Simulation summary

compound & space group & case & theory & remark & result & experiment \\
\hline
Ga₃In₃P₄As₂ & C222 & superlattice, 2/2 stacking & r²SCAN & - & electron effective mass m* 0.08 m0 & - \\
TaSeS & R3m & superlattice, 1/1 stacking & r2SCAN+D3(BJ) & - & crystal density 7.685 g cm⁻³; mean NN distance 2.508 Å; lattice constant a 3.422 Å; c 18.66 Å; avg. distance from Se to its 3 NNs 2.590 Å; avg. distance from S to its 3 NNs 2.467 Å & - \\
Sn₂Ti₄CP & P-3m1 & superlattice, 1/1 stacking & r²SCAN & - & electronic DOS in a window of about ±0.4 eV centered on the Fermi energy 0.567 states/eV per atom & - \\
magnesium zinc carbide MgZnC & P4/mmm & superlattice, 2/2 stacking & GGA-PBEsol & - & directionally averaged hole effective mass (harmonic mean) 0.240 m0; Hill shear modulus 80.36 GPa; Young's modulus E in the Hill approximation 196.8 GPa; median optical transition energy 4.149 eV; ν_VRH 0.225; polycrystalline longitudinal sound velocity 6.994 km/s & - \\
CuFe₃Sb₄Te₄ & Pm & - & GGA-PBEsol & not the ground state & V/N 27.4 Å³ per atom & - \\
UCuP2 & P4/nmm & - & HISS & - & calculated band gap E_g 0.00 eV & - \\
Cu3Au-type PbPt₃ & - & - & r²SCAN & - & electronic DOS in a window of about ±0.4 eV centered on the Fermi energy 0.322 states/eV per atom & - \\
KCsCAs₂ & C2/m & superlattice, 2/2 stacking & PET-OMAD-S (machine-learned potential) & - & formation energy 0.08 eV/atom & - \\
intermetallic Zr₄RhFe & I422 & - & GGA-PBEsol & - & V/N 18.8 Å³ per atom & - \\
Au₂PdCuPt₂Ti₂ & P-4m2 & superlattice, 2/2 stacking & GGA-PBEsol & - & formation energy -0.57 eV/atom & - \\
Co4Si & I4/m & - & GGA-PBEsol & - & magnetic moment per atom 0.81 Bohr magnetons per atom & - \\
intermetallic W₃Pb & Pm-3n & - & AM05 & - & spectral reflectance at 589 nm 55.99 %; refractive index n (λ = 589 nm) 4.479; k (589 nm) 3.269; refractive index n (λ = 193 nm) 1.855; k (193 nm) 2.402 & - \\
intermetallic Ir₂Pb₃ & P-3m1 & - & optB88-vdW & - & electronic DOS in a window of about ±0.4 eV centered on the Fermi energy 0.558 states/eV per atom & - \\
KRbGd2Se2S2 & P2/m & 1 + 1 superlattice & HSE & - & calculated band gap E_g 2.54 eV & - \\
scandium tin sulfide Sc₂SnS & R-3m & - & GGA-PBEsol & - & V/N 20.0 Å³ per atom & - \\
NaPoSeS & I-4m2 & superlattice, 1/1 stacking & GGA-PBEsol & doubtful & electronic DOS in a window of about ±0.4 eV centered on the Fermi energy 0.264 states/eV per atom & - \\
intermetallic MgLaGa₄ & F-43m & - & r²SCAN & - & crystal density 5.958 g cm⁻³; mean NN distance 2.951 Å; lattice constant a 7.899 Å; avg. distance from Mg to its 16 NNs 3.311 Å & - \\
SrCu3Si & P4/nmm & - & r2SCAN+SOC & doubtful: it includes the strain energy of another functional's geometry & formation energy -0.20 eV/atom & - \\
hafnium titanium arsenide HfTiAs & I4/mmm & superlattice, 1/1 stacking & r²SCAN & - & V/N 17.9 Å³ per atom & - \\
intermetallic PtAu₃ & R-3m & - & GGA-PBEsol & - & V/N 16.4 Å³ per atom & - \\
WC-type molybdenum mononitride & - & - & TPSS & - & calculated band gap E_g 0.00 eV & MoN (hexagonal, ordered, P63mc): band gap = 0 eV (a metal, no gap) \\
alpha-copper gallium oxide & - & - & HSE & - & calculated band gap E_g 2.41 eV & band gap = 2.55 eV (powder, optical absorption) \\
Bi₂Zn₂CaBaH₂ & Pm & superlattice, 2/2 stacking & r²SCAN & - & electron effective mass m* 0.07 m0 & - \\
Mn4FeCoNi2 & Pmmm & 1 + 1 superlattice & rev-vdW-DF2 & doubtful & magnetic moment per atom 0.50 Bohr magnetons per atom & - \\
VGa₂PO₈ & P-4 & superlattice, 1/1 stacking & DSH & - & onset energy of strong light absorption (abs. coeff. 10/μm) 8.308 eV; spectral reflectance at 589 nm 4.238 %; refractive index n (λ = 589 nm) 1.518; k (589 nm) 0.000; refractive index n (λ = 193 nm) 1.657; k (193 nm) 0.000 & - \\
CrB-type YGe & - & - & HSE & - & electronic DOS in a window of about ±0.4 eV centered on the Fermi energy 0.396 states/eV per atom & - \\
hafnium bismuth telluride HfBiTe & - & nanosheet, bilayer, 0° twist, Te atop Te & HSE06+D3(BJ) & - & calculated band gap E_g 0.00 eV & - \\
CdSiN₂ & I-42d & - & LAK & - & directionally averaged hole effective mass (harmonic mean) 1.105 m0 & - \\
Po₂Bi₂S & - & nanosheet, bilayer, 180° twist, Po on top of Po & r2SCAN+D3(BJ) & - & calculated band gap E_g 0.69 eV & - \\
InScTeSe & Pm & superlattice, 1/1 stacking & r²SCAN & - & formation energy -0.95 eV/atom & - \\
zirconium titanium silicide ZrTiSi & P4/nmm & superlattice, 1/1 stacking & DFT-LDA & - & electronic DOS in a window of about ±0.4 eV centered on the Fermi energy 0.761 states/eV per atom & - \\
niobium molybdenum sulfide NbMoS₄ & R3m & superlattice, 2/2 stacking & BEEF-vdW & - & calculated band gap E_g 0.00 eV & - \\